Q: What does PET-MAD-S 1.6 (machine-learned potential) give for tetragonal ZrPdPb2 (P4/nmm)?
A: The shear modulus (Hill average) is 24.32 GPa, the Young's modulus (Hill average) is 65.47 GPa, the elastic constant C11 is 96.39 GPa, the elastic constant C12 is 53.61 GPa, the elastic constant C13 is 55.94 GPa and the elastic constant C33 is 116.4 GPa.

Task: estimate the PET-OMAD-S+D3(BJ) (machine-learned potential) result for rhombohedral tungsten disulfide (+2.4% shear strain between [1-100] and [0001]).
Answer: energy relative to the unstrained cell 0.949 meV/atom and shear stress 0.819 GPa

Task: estimate the GGA-PBEsol result for trigonal Al3As2Sb (P3m1).
Answer: hole mass (harmonic mean over directions) 0.267 m_e

Task: estimate the DFT-LDA result for orthorhombic selenium (Pmc2_1) (at 1.5 GPa) (remark: doubtful).
Answer: mean Fermi velocity 11.71 10⁵ m/s

Task: estimate the GFN1-xTB (tight binding) result for Ge5Si11 (Pm) (-2% biaxial strain in the (010) plane).
Answer: energy relative to the unstrained cell 9.129 meV/atom and mean in-plane stress, positive in tension -3.187 GPa

Q: What does GGA-PBE give for monoclinic GaAlP2 (Cm) (+2% biaxial strain in the (010) plane)?
A: The energy relative to the unstrained cell is 8.519 meV/atom and the mean in-plane stress, positive in tension is 3.287 GPa.

Q: What does SevenNet-l3i5 (machine-learned potential) give for orthorhombic Hf3Zn (Pmm2)?
A: The energy of formation is -0.03 eV/atom.

Q: What does vdW-DF give for CdI2-type iron(II) bromide?
A: The volume is 27.2 Å³/atom.
In the lab, FeBr2 (P-3m1) shows a volume of 25.63 Å³/atom (293 K, diffraction).

Task: estimate the LAK result for hexagonal CaZn5 (P6/mmm) (remark: doubtful: it includes the strain energy of another functional's geometry).
Answer: energy of formation -0.24 eV/atom
In experiments on CaZn5 (P6/mmm), the formation enthalpy is -138.1 kJ/mol (ξ).

Q: What does rev-vdW-DF2 give for trigonal W3NbS5Se3 (P3m1)?
A: The volume is 19.2 Å³/atom.

Task: estimate the GGA-PBEsol result for orthorhombic KNaSe (Pnma).
Answer: lattice constant a 7.987 Å, lattice constant b 4.755 Å, lattice constant c 8.663 Å, density 2.848 g/cm³ and mean distance to the nearest neighbour 3.038 Å
Experimentally, it has a = 8.063, b = 4.817, c = 8.651 Å (diffraction, on the paper's own axes).

Task: estimate the GGA-PBEsol result for monoclinic IrCoSi2 (P2_1) (+3.6% biaxial strain in the (001) plane).
Answer: calculated band gap 0.00 eV

Task: estimate the revPBE result for As (Pm-3m).
Answer: volume 20.7 Å³/atom
Experimentally, As (R-3m) has a volume of 21.30 Å³/atom (4 K, diffraction).

Task: estimate the MACE-MPA-0 (machine-learned potential) result for cubic CrIr3 (Pm-3m) (remark: without LO-TO splitting).
Answer: top optical phonon 183 cm-1

Task: estimate the GGA-PBEsol result for orthorhombic indium niobate (Cmmm).
Answer: density 6.131 g/cm³, mean distance to the nearest neighbour 1.998 Å, lattice constant a 6.750 Å, lattice constant b 6.970 Å, lattice constant c 3.128 Å and mean distance from the In site to its 6 nearest neighbours 2.151 Å

Task: estimate the GGA-PBEsol result for orthorhombic Pb2TiSnO6 (Pmm2) (+1.2% biaxial strain in the (001) plane).
Answer: lattice constant a 4.045 Å, lattice constant b 8.024 Å, lattice constant c 4.095 Å, density 8.458 g/cm³, mean distance to the nearest neighbour 2.052 Å and shortest distance from O to its first shell of neighbours 1.769 Å